DFT results

| Compound | Space group | Case | Theory | Remark | Result | experiment |
|---|---|---|---|---|---|---|
| Li3MoO3Cl3 | R3 | - | PET-OMAD-S (machine-learned potential) | - | volume per atom 14.6 Å3/atom | - |
| Ni4Pt3 | Imm2 | - | DFT-PBEsol | - | volume per atom 12.6 Å3/atom | - |
| HfZrSn2S8 | C2/m | +1.2% biaxial strain in the (001) plane | DFT-r2SCAN | doubtful | hole conductivity effective mass (directional harmonic mean) 0.486 m0 | - |
| Y2AuPt3 | P4mm | - | HSE12 | doubtful | DOS within ~0.2 eV of E_F 0.277 states/eV per atom | - |
| C18H12N4 | P-1 | biaxial ε_∥ = +3%, (001) plane | HSE06+D3 | - | volume per atom 11.2 Å3/atom | unstrained C18H12N4 (P-1): volume = 11.19 Å³/atom (295 K, diffraction) |
| Y2TaP3O | Immm | - | SevenNet-0 (machine-learned potential) | - | lowest ω_opt(Γ) (< 0 if imaginary) 42.40 cm⁻¹ | - |
| Hf2Rh2Zn | Immm | - | vdW-DF-C09 | doubtful: it includes the strain energy of another functional's geometry | ΔH_f -0.66 eV/atom | - |
| LiFePb2O6 | I4/m | - | DFT-r2SCAN | - | volume per atom 11.0 Å3/atom | - |
| CaAuBi | P63mc | - | DFT-r2SCAN | - | reflectance R at λ = 589 nm 50.72 %; 589 nm refractive index 4.417; extinction coefficient k at 589 nm 2.551; 193 nm refractive index 1.364; extinction coefficient k at 193 nm 1.998 | - |
| Ba2IrScO6 | Fm-3m | - | PET-OMat-S (machine-learned potential) | - | longitudinal acoustic velocity (polycrystalline average) 5.992 km/s; transverse sound velocity v_t of the polycrystalline aggregate 3.422 km/s; θ_D from the mean sound velocity 470.5 K | - |
| Cd4SnO5 | I4 | - | DFT-r2SCAN | - | a 7.397 Å; c lattice constant 5.020 Å; crystal density 7.840 g/cm³; nearest-neighbor distance averaged over all atoms 2.238 Å | - |
| KOsF6 (potassium hexafluoroosmate(V)) | R-3 | - | DFT-PBEsol | doubtful | average electron effective mass 5.68 m0 | - |
| LaBi2O4Cl | P4/mmm | -0.5% biaxial strain in the (001) plane | DFT-r2SCAN | - | hole conductivity effective mass (directional harmonic mean) 1.018 m0; optical transition energy (median) 6.741 eV; E(ε) − E(0) 0.737 meV per atom; average in-plane stress (σ_xx + σ_yy)/2 (tensile > 0) -1.102 GPa | - |
| cyclododecasulfur (elemental sulfur) | - | biaxial ε_∥ = -1.5%, (001) plane | HSE06+D3(BJ) | - | theoretical lowest direct band-gap energy E_dir 3.333 eV | - |
| HfVSnS6 | P3m1 | spins ferromagnetic | r²SCAN+D3(BJ) | doubtful: it includes the strain energy of another functional's geometry | ΔH_f -1.13 eV/atom | - |
| RuIr4Ni | Amm2 | - | DFT-PBEsol | - | DOS within ~0.2 eV of E_F 1.300 states/eV per atom | - |
| RbAg3F6 | Cmmm | - | DFT-PBEsol | - | volume per atom 16.7 Å3/atom | - |
| Zr8In4Cd3Ga | I4/mmm | - | vdW-DF3-opt2 | - | theoretical band-gap energy 0.00 eV | - |
| Ca2YO3 | P-3m1 | - | DFT (LDA) | - | theoretical band-gap energy 0.00 eV | - |
| MgHg2Te3 | P-3m1 | - | DFT-PBEsol | - | volume per atom 26.9 Å3/atom | - |
| In3GaP2Sb2 | Cm | - | PET-MAD-S 1.6+D3(BJ) (machine-learned potential) | - | ΔH_f -0.24 eV/atom | - |
| SrMnNiGe2 | C2 | - | DFT-r2SCAN | doubtful: it includes the strain energy of another functional's geometry | ΔH_f -0.40 eV/atom | - |
| Mg2Al | P21/m | - | revTPSS | - | theoretical band-gap energy 0.00 eV | - |
| NaHSe | P21/m | - | SevenNet-0+D3(BJ) (machine-learned potential) | - | polycrystalline shear modulus in the Voigt-Reuss-Hill approximation 7.28 GPa; VRH Young's modulus 19.25 GPa; Poisson's ratio from the Hill-averaged bulk and shear moduli 0.323; longitudinal acoustic velocity (polycrystalline average) 2.966 km/s; transverse sound velocity v_t of the polycrystalline aggregate 1.517 km/s; θ_D from the mean sound velocity 193.0 K | - |
| CoNiMn2 | P-6m2 | - | DFT-r2SCAN | doubtful: two programs disagree under PBEsol | DOS within ~0.2 eV of E_F 1.378 states/eV per atom | - |
| InGa2AlP2N2 | P2 | - | DFT-r2SCAN | - | volume per atom 16.4 Å3/atom | - |
| NbV4Co | F-43m | - | DFT-PBEsol | - | DOS within ~0.2 eV of E_F 1.252 states/eV per atom; spin polarization P close to the Fermi level 4.96 %; polycrystalline shear modulus in the Voigt-Reuss-Hill approximation 59.34 GPa; VRH Young's modulus 160.5 GPa; elastic stiffness c11 254.0 GPa; elastic stiffness c12 144.5 GPa | - |
| VMnPt4Al2 | P4mm | shear strain of +0.75% between the [100] and [001] directions | DFT-HSE06 | - | theoretical band-gap energy 0.00 eV | - |
| Li2PbSnS2Se2 | P2 | biaxial ε_∥ = +1.5%, (001) plane | vdW-DF-cx | - | theoretical lowest direct band-gap energy E_dir 1.986 eV | - |
| AuAg2Sb4 | C2/m | - | DFT-HSE06 | - | volume per atom 24.9 Å3/atom | - |
| Ge3Si3C2 | Pmm2 | -1.2% uniaxial strain along [001] | DFT-r2SCAN | - | largest Si–ligand distance in the first coordination shell 2.312 Å; average transverse strain 0.336 % | - |
| Cs2MoI3Br3 | P-3m1 | +2% biaxial strain parallel to (0001), zero out-of-plane strain | DFT-HSE06 | - | largest on-site spin moment 1.808 μB | - |